Computed values

Calculations on ordered Sn0.5Ge0.25Si0.25O2 in Cmmm with PBE0@PBE yield a calculated band gap of 4.02 eV.
Calculations on Cl4 Mn1 Na2 in Pbam (ε_[001] = +3%, uniaxial) with WC yield a largest spin moment on one atom of 4.355 μB.
Calculations on Fe2CoMn in P4/mmm with PET-OMat-S (machine-learned potential) (remark: without LO-TO splitting) yield a top optical phonon of 267 cm-1.
With LDA, we obtain for Mo1 Ni1 in P4/mmm a density of states within about 0.2 eV of the Fermi level of 1.016 states/eV per atom and a mean Fermi velocity of 4.188 10⁵ m/s.
With BLYP, we obtain for layered LCO (-1.5% biaxial (11-20) strain at constant perpendicular cell length) an energy relative to the unstrained cell of 3.963 meV/atom and a mean in-plane stress, positive in tension of -5.150 GPa.
With LDA, we obtain for SnWS3Se in P3m1 a density of states at the Fermi level of 0.363 states/eV per atom.
With r2SCAN+rVV10, we obtain for ordered W0.5Mo1.5N in Imm2 (+1.6% biaxial strain parallel to (100)) a density of states within about 0.2 eV of the Fermi level of 0.518 states/eV per atom, an energy relative to the unstrained cell of 11.80 meV/atom and a mean in-plane stress, positive in tension of 9.471 GPa.
As measured, InN (F-43m) has a highest zone-centre phonon of 457 cm⁻¹ (film, Raman scattering). With LDA, we obtain for rock salt indium nitride in Fm-3m (remark: without LO-TO splitting) a top optical phonon of 278 cm-1.
Calculations on Ge1 Ni4 O8 V1 in Imm2 with PBE+U yield a largest spin moment on one atom of 1.780 μB.
With PET-OMAD-S (machine-learned potential), we obtain for Ge1 Hf1 Si1 Ta1 in Pmmm a volume of 16.8 Å³/atom.
With r2SCAN, we obtain for Al1 As3 Sc2 in P-6m2 (remark: doubtful: it includes the strain energy of another functional's geometry) an energy of formation of -1.02 eV/atom.
With HSE06, we obtain for ordered Sn0.5Ge0.5O2 in P-421m a calculated smallest direct gap of 2.390 eV.
Calculations on Bi1 Sb1 Se3 in Cm with HSE06+D3(BJ) (remark: doubtful: the step to a band edge, which was taken from another method's bands, may not hold here) yield a calculated smallest direct gap of 0.644 eV.
With rev-vdW-DF2, we obtain for Ga5 In1 N6 in R3 (+0.8% biaxial strain parallel to (11-20)) a mean electron mass of 0.11 m_e.
With SCAN, we obtain for Te2MoO9 in P-3m1 (remark: doubtful: it includes the strain energy of another functional's geometry) an energy of formation of -1.26 eV/atom.
With PBEsol, we obtain for Co2 O1 S1 in R-3m (nonmagnetic calculation) a volume of 9.9 Å³/atom.
Calculations on Li1 N1 Ru1 in P63mc (+0.8% biaxial strain parallel to (0001)) with PBEsol (remark: without LO-TO splitting) yield a top optical phonon of 640 cm-1.
Calculations on InAlN2 in R3m (-1.6% uniaxial strain along [0001]) with PBE yield a volume of 13.2 Å³/atom.
With rSCAN, we obtain for Au1 Zn3 in Pm-3m (remark: doubtful) a density of states within about 0.2 eV of the Fermi level of 0.238 states/eV per atom.
In the lab, unstrained SrTiO3 (cubic perovskite, Pm-3m) shows a highest zone-centre phonon of 544 cm⁻¹ (single crystal, 300 K, infrared ellipsometry). With rigid-ion Morse (force field), we obtain for tetragonal SrTiO3 in I4/mcm (+2% uniaxial strain along [001], other dimensions held) (remark: doubtful; without LO-TO splitting) a top optical phonon of 833 cm-1.
With PBEsol, we obtain for C2 Si1 Zr1 in P3m1 an energy of formation of -0.01 eV/atom.
Calculations on Al2 Hf1 O6 Sr1 in R32 (P = 12 GPa) with WC yield a calculated band gap of 3.93 eV.
Calculations on Zn6SSe5 in R3 with r2SCAN yield a volume of 22.2 Å³/atom.
With PBE, we obtain for Cu2 Ni1 Ru1 in Cm an energy of formation of 0.19 eV/atom.